DFT results

* SnP2S6 in R3, structure from r2SCAN with the rVV10 vdW correction: r²SCAN0 calculated least direct gap 3.25 eV
* LaOBr in P4/nmm, on the r2SCAN structure: HISS calculated least direct gap 5.91 eV [experiment: optical gap = 5.35 eV (powder, diffuse reflectance edge)]
* YbTe in Fm-3m, structure from r2SCAN with the rVV10 vdW correction: HSE06 with spin-orbit coupling calculated least direct gap 0.82 eV
* InPS4 in I-4: vdW-DF2 calculated least direct gap 2.04 eV [experiment: band gap = 3.44 eV]
* Fe2Ge3 in P-4c2: PBE calculated least direct gap 0.14 eV
* Bi4Si3O12 in I-43d: PBE0 calculated least direct gap 6.19 eV [experiment: optical gap = 4.35 eV (single crystal, transmission cut-off wavelength)]
* ZrSe3 in P2_1/m: B3LYP (remark: it relaxed far from the starting structure) calculated least direct gap 1.92 eV
* RbBiGeS4 in P21/c: HSE06+D3 calculated least direct gap 2.68 eV
* chalcopyrite CdGeAs2: r²SCAN0 calculated least direct gap 1.36 eV [experiment: band gap = 0.57 eV]
* Ba3Tb2P4S16 in Pbcn, on the r2SCAN structure: DD-r²SCANH (remark: 4f levels left out) calculated least direct gap 4.08 eV
* Ba5In4Te4S7 in Imm2: MS2 calculated least direct gap 1.56 eV [experiment: band gap = 2.13 eV (optical absorption edge)]
* Ag2KSbS4 in I-42m, structure from r2SCAN with the rVV10 vdW correction: r²SCANh calculated least direct gap 1.98 eV